DFT results

At the PBE+D4 level, ordered Mg0.5Zn0.5O (Cmmm, No. 65) (started as Cmmm (form 1)) shows a theoretical minimum direct band gap of 1.897 eV. In the lab, Mg0.5Zn0.5O (alloy, P63mc) shows a band gap of 4.5 eV (film).
At the HSE06@PBE level, ordered Ga0.75Al0.25Sb (Pmm2, No. 25) (remark: doubtful: the step to a band edge, which was taken from another method's bands, may not hold here) shows a theoretical E_g of 0.91 eV.
According to r2SCANh, PbSc2Te4 (Pnma, No. 62) has a theoretical E_g of 1.41 eV.
According to PBE0@PBE, Mg2STe (P3m1) (+2% biaxial strain in the (11-20) plane) has a theoretical E_g of 2.78 eV.
At the PET-MAD-S 1.6 (machine-learned potential) level, ZrSiO4 (Cmmm, No. 65) (on the lattice of TiSiO4) shows a minimum optical phonon frequency ω_min at the Γ point (imaginary modes negative) of -120.0 cm^-1.
At the SevenNet-0 (machine-learned potential) level, Al2Cd3O6 (R3m, No. 160) shows an elastic stiffness coefficient c44 of 19.12 GPa.
According to HSE06@PBE, 3C-SiC (F-43m) has a theoretical E_g of 2.26 eV. In the lab, it shows a band gap of 2.3 eV.
According to DFT-PBEsol, ordered Sn0.5Ge1.5SiP4 (Pm, No. 6) has a theoretical E_g of 0.00 eV.
At the DFT-PBEsol level, Ni2PtIrSi4 (Pm, No. 6) shows a mean atomic volume of 13.3 Å^3/atom.
According to PET-OMat-S (machine-learned potential), NiFe3O4 (Pmmm, No. 47) (+1% biaxial strain in the (001) plane) has a mean atomic volume of 10.4 Å^3/atom.
According to SevenNet-0 (machine-learned potential), Al2ScLaO6 (P4/mmm, No. 123) has a mean atomic volume of 10.4 Å^3/atom.
At the EAM (force field) level, Ti2CoCu (P4/mmm) (+1% biaxial strain in the (100) plane) shows a mean atomic volume of 14.5 Å^3/atom.
At the r2SCAN+D3(BJ) level, ordered Al2S1.5Se1.5 (P2/m, No. 10) (remark: doubtful) shows a hole conductivity effective mass (directional harmonic mean) of 0.541 m_e.
According to revTPSS, ordered Cd0.5Zn2.5Sb2 (P-42m, No. 111) (remark: doubtful) has a DOS near E_F (about ±0.2 eV) of 0.260 states/eV per atom.
At the PBE+D3(BJ) level, SnTiS2Te2 (Pm) (on the lattice of SnGeS2Te2) shows a theoretical E_g of 0.00 eV.
According to PET-OMAD-S (machine-learned potential), a 2D sheet of Sc2SeTe2 has a formation energy from the elements of -1.34 eV atom⁻¹.
According to non-SCC DFTB (tight binding), beta-cristobalite SiO2 (Fd-3m, No. 227) (-0.5% biaxial strain in the (111) plane) has a minimum optical phonon frequency ω_min at the Γ point (imaginary modes negative) of -119.6 cm^-1.
At the vdW-DF-cx level, Al3Ir (R-3m, No. 166) shows a mean atomic volume of 15.3 Å^3/atom.
At the DFT-PBEsol level, GeC3O8 (C2, No. 5) (+4.5% biaxial strain in the (001) plane, other dimensions held) shows an electron band mass of 0.93 m_e.
According to MACE-MPA-0 (machine-learned potential), SnGeSi2O8 (Pm) (at 2.5 GPa) has a mean atomic volume of 9.4 Å^3/atom.
According to DFT-r2SCAN, ZrPbO3 (Amm2, No. 38) (-1.6% biaxial strain in the (010) plane) has a lattice parameter a of 4.071 Å, a cell parameter along the b axis of 5.969 Å, a unit-cell parameter c of 5.926 Å, a ρ of 7.989 g/cm3, an average nearest-neighbour interatomic distance of 2.093 Å and a smallest first-neighbour distance of zirconium of 2.020 Å. In the lab, ZrPbO3 (Amm2) shows a = 4.134, b = 5.89, c = 5.897 Å (diffraction, on the paper's own axes). In the lab, unstrained ZrPbO3 (Pbam) shows a density of 8.3 g/cm³.
At the DFT-PBE level, ZnS (R3m) shows a hole conductivity effective mass (directional harmonic mean) of 0.392 m_e. As measured, ZnS (phase not stated) has a hole mass of 0.57 m_e (weighted average).
At the DFT (LDA) level, AlPAs2 (P-3m1) shows a theoretical E_g of 0.00 eV.
At the DFT-PBE level, TiOHCl (Pmm2) shows a magnetization M of 0.27 Bohr magnetons per atom.
According to DFT-PBEsol, AlN has a minimum optical phonon frequency ω_min at the Γ point (imaginary modes negative) of 235.7 cm^-1 and a one-third of the trace of the high-frequency dielectric tensor of 4.564. Experimentally, it has an electronic permittivity of 4.6.
At the DFT-PBEsol level, SiSn (F-43m) shows a ΔE relative to R3m of -2.20 meV per atom.
According to DFT-PBEsol, Cu6Pt (R-3m, No. 166) (at 2.5 GPa) has a DOS near E_F (about ±0.2 eV) of 0.323 states/eV per atom.
According to MACE-MPA-0 (machine-learned potential), PbGe7 (Pmm2, No. 25) has a minimum optical phonon frequency ω_min at the Γ point (imaginary modes negative) of 34.88 cm^-1.
At the SevenNet-l3i5 (machine-learned potential) level, NaBiZr2O6 (P4/mmm) (remark: without LO-TO splitting) shows a highest phonon wavenumber at q = 0 (without LO–TO splitting) of 747 cm^-1.
According to DFT-r2SCAN, Sr2ZrMnO6 (Fm-3m) has a magnetization M of 0.00 Bohr magnetons per atom.
According to DFT-PBEsol, Cd2Zr (I4/mmm, No. 139) (+1.5% biaxial strain in the (001) plane) (remark: without LO-TO splitting) has a highest phonon wavenumber at q = 0 (without LO–TO splitting) of 153 cm^-1.
At the vdW-DF2 level, ordered BiOCl0.75Br0.25 (Amm2, No. 38) (-1.5% biaxial strain in the (001) plane) (remark: doubtful) shows a hole conductivity effective mass (directional harmonic mean) of 1.129 m_e.